Within DFT-LDA, TaV2W3 (Cmmm, No. 65) (uniaxial [100] strain of -1.5%) is found to have a volume of 14.7 Å³ per atom. β-AgMgSb was studied in GGA-PBE, where its volume equals 22.8 Å³ per atom. In experiments on AgMgSb (I-4c2), the volume is 22.27 Å³/atom (diffraction). Within MACE-MPA-0+D3(BJ) (machine-learned potential), LaGaO3 (Imma) is found to have a volume of 11.9 Å³ per atom. In experiments on LaGaO3 (Pnma), the volume is 11.78 Å³/atom (diffraction). Within GGA-PBE, Ca2TiNbO6 (P4/mmm, No. 123) is found to have a volume of 12.4 Å³ per atom. Within PW91, AlBAs2 (R3m, No. 160) (uniaxial [0001] strain of +3%) is found to have a volume of 19.0 Å³ per atom. Ti3Fe5 (Im-3m, No. 229) was studied in GGA-PBEsol, where its volume equals 12.0 Å³ per atom. Cd2Co12Si7 (P-6, No. 174) was studied in GGA-PBE, where its volume equals 12.3 Å³ per atom. cubic perovskite RbPbI3 was studied in SCAN, where its volume equals 50.2 Å³ per atom.